Simulation summary

Q: What does HSE06@PBE give for orthorhombic BiTaO4 [Cmmm]?
A: The theoretical band-gap energy is 3.1 eV.
Measurements on BiTaO4 (phase not stated) find a band gap of 2.7 eV.

Q: What does DFT (PBE) give for tetragonal KAlNb2O6 [P4/mmm]?
A: The volume is 13 Å3/atom.

Q: What does rev-vdW-DF2 give for MgSnO2 [Pm] (on the lattice of CdSnO2)?
A: The nearest-neighbor distance averaged over all atoms is 2.091 Å and the average nearest-neighbor distance at the 4-coordinate Mg site is 2.143 Å.

Q: What does SevenNet-0+D3(BJ) (machine-learned potential) give for monoclinic ordered Sn0.5Si0.5O2 [C2]?
A: The E_f is -2.1 eV per atom.

Q: What does PBE+U give for Li2MgMnF7 [Ima2]?
A: The volume is 12 Å3/atom.

Task: estimate the DFT (LDA) result for HgZn5Te6 [Cm].
Answer: volume 28 Å3/atom

Task: estimate the DFT (PBEsol) result for wurtzite Si0.5Ge0.5 (under uniaxial strain of -1.5% in the [1-100] direction) (remark: without LO-TO splitting).
Answer: maximum zone-center phonon frequency (no LO-TO splitting) 410 cm⁻¹
In experiments on Si0.5Ge0.5 (diamond-type random alloy, Fd-3m), the highest zone-centre phonon is 490 cm⁻¹ (film, 300 K, Raman scattering).

Q: What does DFT (PBEsol) give for GeHfO3 [Amm2]?
A: The theoretical direct gap E_g,dir is 2.911 eV.

Q: What does GFN1-xTB (tight binding) give for trigonal ordered Ge0.625Si0.375 [P3m1] (ε_biax = +1% in the (0001) plane) (remark: without LO-TO splitting)?
A: The maximum zone-center phonon frequency (no LO-TO splitting) is 320 cm⁻¹.

Task: estimate the DFT (PBE) result for spinel CdY2Se4.
Answer: C44 22.99 GPa, Poisson's ratio ν_H in the Hill approximation 0.344, longitudinal sound velocity v_l (polycrystalline) 3.932 km/s, S-wave velocity of the polycrystalline material 1.915 km/s and Debye temperature from elastic wave velocities 207.7 K

Q: What does DFT (PBEsol) give for AuBi [P4/mmm] (remark: doubtful)?
A: The nearest-neighbor distance averaged over all atoms is 3.117 Å.

Q: What does DFT (PBEsol) give for trigonal Ge3N4 [P31c] (ε_biax = +1% in the (10-10) plane)?
A: The volume is 13 Å3/atom.

Q: What does HSEsol give for cubic CsLiMoS4 [F-43m]?
A: The theoretical band-gap energy is 2.3 eV.

Task: estimate the DFT (PBEsol) result for tetragonal PbSnZr2O6 [P4/mmm] (remark: doubtful).
Answer: electron effective mass 0.26 m_e

Q: What does DFT (PBEsol) give for monoclinic MnZnS2 [Cm] (ε_biax = +1.5% in the (001) plane) (remark: doubtful)?
A: The electron effective mass is 1.78 m_e.

Task: estimate the DFT (PBEsol) result for rhombohedral Nb2CoNiSi2 [R-3m].
Answer: E_f -0.2 eV per atom

Task: estimate the DFT (r2SCAN) result for InGa3AlP5 [R3m].
Answer: hole eff. mass (directional harmonic avg.) 0.309 m_e

Q: What does PET-MAD-S 1.6 (machine-learned potential) give for monoclinic ordered AlP0.25As0.5Sb0.25 [Pm]?
A: The lowest zone-centre optic mode frequency (negative when imaginary) is 72.02 cm⁻¹.

Q: What does HSE06@PBE give for trigonal GeSi5 [P3m1] (under biaxial strain of +2.25% in the (0001) plane, other dimensions fixed)?
A: The theoretical band-gap energy is 1.0 eV.

Q: What does DFT (PBEsol) give for hexagonal MnTe [P6_3/mmc] (ε_biax = +1% in the (11-20) plane)?
A: The mean Fermi velocity ⟨v_F⟩ is 3.297 10⁵ m/s, the maximum local spin moment is 3.623 μB, the strain-induced change in total energy is 0.503 meV/atom and the mean in-plane stress (negative in compression) is 0.762 GPa.
Measurements on MnTe (P63/mmc) find an ordered moment of 4.62 μB (for Mn, at 2 K, by neutron diffraction, on a single crystal).

Q: What does GFN1-xTB (tight binding) give for an atomically thin sheet of MoS2 (uniaxial strain of +0.8% in the sheet plane, transverse to the shortest primitive vector) (remark: without LO-TO splitting)?
A: The maximum zone-center phonon frequency (no LO-TO splitting) is 408 cm⁻¹.

Q: What does DFT (r2SCAN) give for orthorhombic ordered InTe0.5S0.5 [Fmmm] (ε_biax = +0.5% in the (001) plane)?
A: The strain-induced change in total energy is 0.223 meV/atom and the mean in-plane stress (negative in compression) is 0.275 GPa.

Q: What does rSCAN give for rocksalt LaS (under 6 GPa)?
A: The N(E) within ~0.2 eV of E_F is 0.436 states/eV per atom and the mean Fermi velocity ⟨v_F⟩ is 9.016 10⁵ m/s.

Q: What does DFT (LDA) give for cubic MgNi2O4 [Fd-3m] (FM state)?
A: The theoretical band-gap energy is 0.0 eV.

Q: What does DFT (r2SCAN) give for tetragonal Ca2LaCP [P4mm] (ε_biax = +1.5% in the (001) plane)?
A: The lattice strain perpendicular to the (001) planes is -1.693 %.

Q: What does DFT (PBEsol) give for cubic K3LaI6 [Fm-3m]?
A: The electron effective mass is 0.42 m_e.

Task: estimate the DFT (PBEsol) result for tetragonal ordered AlAs0.8Sb0.2 [I-4m2] (ε_biax = +1% in the (001) plane).
Answer: strain-induced change in total energy 1.435 meV/atom and mean in-plane stress (negative in compression) 0.968 GPa

Q: What does DFT (PBEsol) give for orthorhombic TaMoGeSi3 [Amm2] (ε_biax = +1.5% in the (001) plane)?
A: The maximum first-shell Mo–neighbour separation r_max is 2.690 Å and the lattice strain perpendicular to the (001) planes is -0.593 %.

Q: What does DFT (r2SCAN) give for orthorhombic SrLaCuO4 [Cmmm] (remark: doubtful: the average over energy may be far from the value at the Fermi level itself, and can even change the other way)?
A: The N(E) within ~0.4 eV of E_F is 0.257 states/eV per atom.

Task: estimate the PBE+D3(BJ) result for W3MoS2Se6 [P3m1] (+2.4% uniaxial strain along [11-20], other dimensions held).
Answer: hole eff. mass (directional harmonic avg.) 0.921 m_e, strain-induced change in total energy 6.449 meV/atom and uniaxial stress (tension positive) 4.577 GPa

Task: estimate the DFT (PBEsol) result for rhombohedral Ba2BiTaO6 [R-3] (ε_biax = +3% in the (10-10) plane).
Answer: unit-cell parameter c 15.09 Å, crystallographic density D_x 7.865 g/cm³, nearest-neighbor distance averaged over all atoms 2.187 Å, minimum first-shell coordination distance d_min of Ta 1.994 Å, maximum first-shell Ta–neighbour separation r_max 2.015 Å and lattice strain perpendicular to the (10-10) planes -3.423 %

Task: estimate the HSE06@PBE result for tetragonal AlTaO4 [P-4m2].
Answer: theoretical direct gap E_g,dir 4.966 eV